Simulation summary

1. LuLaRu6Sn4 [P6/mmm], at 3 GPa: DFT-LDA maximum local spin moment 0.000 μB
2. InGaS$_3$ [C2/m], -1% biaxial strain in the (100) plane: PET-OMat-S (machine-learned potential) elastic strain energy 0.799 meV atom⁻¹, mean in-plane stress (negative in compression) -0.461 GPa
3. SnSi$_3$O$_8$ [C2/m], -2% biaxial strain in the (010) plane: GGA-PBEsol elastic strain energy 11.14 meV atom⁻¹, mean in-plane stress (negative in compression) -10.07 GPa
4. Hf2TiMoO8 [Cm]: CHGNet 0.3.0 (machine-learned potential) V/N 14 Å3/atom
5. BN [P$\bar{6}$m2], +2% biaxial strain in the (0001) plane, other dimensions held: GFN1-xTB (tight binding) (remark: without LO-TO splitting) maximum zone-center phonon frequency (no LO-TO splitting) 1140 cm⁻¹ [experimental value: unstrained BN (hexagonal, AA' stacking, P63/mmc): highest zone-centre phonon 1366 cm⁻¹ (Raman spectroscopy)]
6. Cu [Fm$\bar{3}$m], +3% biaxial strain in the (110) plane, other dimensions held: PET-OMAD-S (machine-learned potential) elastic strain energy 20.21 meV atom⁻¹, mean in-plane stress (negative in compression) 8.816 GPa
7. AuSi2N3 [Cmc21], +1.2% biaxial strain in the (100) plane: r²SCAN maximum first-shell bond length around silicon 1.796 Å, strain along the (100) plane normal -0.677 %
8. NbN [Fm-3m]: LAK mean density of states in a window of roughly ±0.2 eV centred on E$_F$ 0.461 states/eV per atom, Fermi velocity averaged over the Fermi surface 8.721 10⁵ m/s
9. CdPbO$_2$, 2D slab: DFT-LDA (remark: doubtful) IP 4.4 eV
10. GaLu$_3$O$_6$ [R3]: HSE06@PBE calculated smallest valence-to-conduction band gap at the same k-point 5.632 eV
11. VCrN$_2$ [P4/mmm]: GGA-PBEsol (remark: doubtful) net magnetization 0.4 μB/atom
12. AgCrSSe [R3m]: MACE-MPA-0 (machine-learned potential) formation energy per atom -0.4 eV/atom